crystal  space group  lab value  theory  V/N [Å³/atom]
phenacite-type Li2MoO4  -  volume 13.49 Å³/atom (150 K, diffraction)  HSE06+D3  13.0
La2MgTiO6  P21/c  volume 12.10 Å³/atom (diffraction)  B3LYP  12.5